Simulation summary

orthorhombic Ta2NbB4 in Immm, #71 by SevenNet-l3i5 (machine-learned potential) -> minimum optical phonon frequency ω_min at the Γ point (imaginary modes negative) 120.0 cm-1
trigonal Pb2HgSe2Te in P-3m1, #164 by GGA-PBEsol -> minimum optical phonon frequency ω_min at the Γ point (imaginary modes negative) 37.44 cm-1
orthorhombic ordered Mg0.75Zn0.25Se in Amm2, #38, under biaxial strain of -2% in the (010) plane by GGA-PBEsol -> minimum optical phonon frequency ω_min at the Γ point (imaginary modes negative) 15.99 cm-1, one-third of the trace of the high-frequency dielectric tensor 5.065, directionally averaged long-wavelength refractive index 2.251
tetragonal CsF2 in I4/mmm, #139, [110], [001] shear strain component = +5.4% by PET-OMAD-S (machine-learned potential) -> minimum optical phonon frequency ω_min at the Γ point (imaginary modes negative) 115.3 cm-1
rhombohedral Lu3S2 in R-3m, #166 by GGA-PBEsol -> minimum optical phonon frequency ω_min at the Γ point (imaginary modes negative) 76.97 cm-1
Cu3PO4 in P-43m by PET-OMat-S (machine-learned potential) -> minimum optical phonon frequency ω_min at the Γ point (imaginary modes negative) -124.9 cm-1
ecandrewsite (ZnTiO3), under biaxial strain of -1.2% in the (0001) plane by r²SCAN+D3(BJ)-ATM -> minimum optical phonon frequency ω_min at the Γ point (imaginary modes negative) 145.0 cm-1, one-third of the trace of the high-frequency dielectric tensor 5.303, directionally averaged long-wavelength refractive index 2.303, double refraction (ne − no) -0.203
tetragonal BaMgCu in P4/nmm, #129, in the unit cell of BaMgAu by HISS (remark: doubtful: it relaxed to a cell whose proportions differ from the given one's by over 8%) -> minimum optical phonon frequency ω_min at the Γ point (imaginary modes negative) 53.29 cm-1
ZrTiO4 in C2 by GGA-PBEsol -> minimum optical phonon frequency ω_min at the Γ point (imaginary modes negative) 112.9 cm-1, κl,avg (300 K) 4.942 W/(m·K), κl,avg (300 K, no isotope scattering) 4.957 W/(m·K)
monoclinic SrGeP2O8 in C2/m, #12 by r2SCAN meta-GGA -> minimum optical phonon frequency ω_min at the Γ point (imaginary modes negative) 58.48 cm-1, one-third of the trace of the high-frequency dielectric tensor 2.803, directionally averaged long-wavelength refractive index 1.674
monoclinic RbSnTe2F in P21/m, #11 by PET-MAD-S 1.6 (machine-learned potential) -> minimum optical phonon frequency ω_min at the Γ point (imaginary modes negative) 43.71 cm-1
tetragonal TiZn2Sb in P4/mmm, #123 by HISS -> minimum optical phonon frequency ω_min at the Γ point (imaginary modes negative) 102.6 cm-1
tetragonal Ta2AuAl in P4/mmm, #123 by PET-OMat-S (machine-learned potential) -> minimum optical phonon frequency ω_min at the Γ point (imaginary modes negative) 85.01 cm-1
trigonal HfTi3S3Se5 in P3m1, #156 by r²SCAN+D3(BJ) -> minimum optical phonon frequency ω_min at the Γ point (imaginary modes negative) 17.98 cm-1
chalcopyrite AgGaSe2 in I-42d, #122 by r2SCAN meta-GGA -> minimum optical phonon frequency ω_min at the Γ point (imaginary modes negative) 24.83 cm-1, κl,avg (300 K) 0.989 W/(m·K), κph(300 K) perpendicular to the c axis 1.024 W/(m·K), c-axis lattice thermal conductivity at room temperature 0.918 W/(m·K), κl,avg (300 K, no isotope scattering) 0.995 W/(m·K); vs lab value: thermal conductivity = 1.1 W/(m K) (295 K, earlier value), thermal conductivity = 1.1 W/(m K) (single crystal, in the basal plane), thermal conductivity = 1 W/(m K) (single crystal, along c)
orthorhombic TiNb2Sb in Ama2, #40 by GGA-PBEsol -> minimum optical phonon frequency ω_min at the Γ point (imaginary modes negative) 100.5 cm-1
SrZrPd2 in P4/mmm by GGA-PBEsol -> minimum optical phonon frequency ω_min at the Γ point (imaginary modes negative) 66.04 cm-1
triclinic Te2O3F2 in P-1, #2, +2% equibiaxial strain in (001), other strain components zero by r²SCAN+D3(BJ) -> minimum optical phonon frequency ω_min at the Γ point (imaginary modes negative) 74.24 cm-1
trigonal Ir2Ni in P-3m1, #164, under uniaxial strain of +2% in the [11-20] direction by GGA-PBEsol -> minimum optical phonon frequency ω_min at the Γ point (imaginary modes negative) 96.30 cm-1
SiC in Imm2, at 8 GPa by GFN1-xTB (tight binding) -> minimum optical phonon frequency ω_min at the Γ point (imaginary modes negative) 290.3 cm-1
tetragonal Ti2NbSi2 in P4/mbm, #127, under uniaxial strain of +3% in the [110] direction, other dimensions fixed by HSE06 hybrid DFT -> minimum optical phonon frequency ω_min at the Γ point (imaginary modes negative) 123.0 cm-1
tetragonal HfNb2N in P4/nmm, #129 by MACE-MPA-0 (machine-learned potential) -> minimum optical phonon frequency ω_min at the Γ point (imaginary modes negative) 56.21 cm-1
Li2Au2SnPbO4 in C2 by GGA-PBEsol -> minimum optical phonon frequency ω_min at the Γ point (imaginary modes negative) -26.84 cm-1
tetragonal BaSnN2 in P4/nmm, #129, in the unit cell of BaTiN2 by HSE06 hybrid DFT -> minimum optical phonon frequency ω_min at the Γ point (imaginary modes negative) 94.92 cm-1